## SnP2O3Cl8 [P-1]
r²SCAN+rVV10 results
volume: 23.1 Å³/atom

## hexagonal Hg₂La [P6/mmm, #191]
r2SCAN meta-GGA results
volume: 26.5 Å³/atom
measured: volume = 25.83 Å³/atom (diffraction)

## hexagonal SnPd₆Sb₂ [P-62m, #189]
r2SCAN meta-GGA results
volume: 17.2 Å³/atom

## tetragonal ZnRh₆V [P4/mmm, #123]
r2SCAN meta-GGA results
volume: 13.6 Å³/atom

## tetragonal USrNa₂S₄ [I-4m2, #119]
r2SCAN meta-GGA results
volume: 24.6 Å³/atom

## Cu4IBr2Cl [I-42m]
r2SCAN meta-GGA results
volume: 22.8 Å³/atom

## Sr2EuUO6 [P21/c]
r2SCAN meta-GGA results
volume: 15.8 Å³/atom

## monoclinic TiURbO₅ [C2/c, #15]
r²SCAN+U results
volume: 17.1 Å³/atom

## orthorhombic PtY₃O [Cmcm, #63]
r2SCAN meta-GGA results
volume: 20.7 Å³/atom

## tetragonal CuPt₂Mn [I4/mmm, #139]
r2SCAN meta-GGA results
volume: 14.1 Å³/atom

## tetragonal Pd₄CaGe₂ [P4₂/mnm, #136]
r2SCAN meta-GGA results
volume: 17.2 Å³/atom

## monoclinic LaRbP₂S₆ [P2₁/c, #14]
r²SCAN+rVV10 results
volume: 25.0 Å³/atom

## rhombohedral Au₃Pt₂ [R-3m, #166]
r2SCAN meta-GGA results
volume: 16.5 Å³/atom

## hexagonal RhNiCo₆ [P-6m2, #187]
r2SCAN meta-GGA results
volume: 11.2 Å³/atom

## monoclinic RbAcSe₂O₆ [Cc, #9]
r2SCAN meta-GGA results
volume: 19.1 Å³/atom

## monoclinic Cs₂NaCoC₆N₆ [P2₁/c, #14]
r2SCAN meta-GGA results
volume: 19.3 Å³/atom

## Ac5Mo2O12 [C2/m]
r²SCAN+U results
volume: 16.9 Å³/atom

## tetragonal CoFe [P4mm, #99]
r2SCAN meta-GGA results
volume: 11.4 Å³/atom
measured: CoFe (Pm-3m): volume = 11.66 Å³/atom (diffraction)

## YMg5Pd2 [Immm]
r2SCAN meta-GGA results
volume: 21.1 Å³/atom

## cubic Mn₄Cu₃DyO₁₂ [Im-3, #204]
r²SCAN+U results
volume: 9.5 Å³/atom

## Ti6In2N [P4/mmm]
r2SCAN meta-GGA results
volume: 16.4 Å³/atom

## Zr2RhGa8 [P4/mmm]
r2SCAN meta-GGA results
volume: 16.9 Å³/atom

## tetragonal Ru₂TmSi₂ [I4/mmm, #139]
r2SCAN meta-GGA results
volume: 16.2 Å³/atom

## monoclinic O₂F [Cm, #8]
r²SCAN+rVV10 results
volume: 13.1 Å³/atom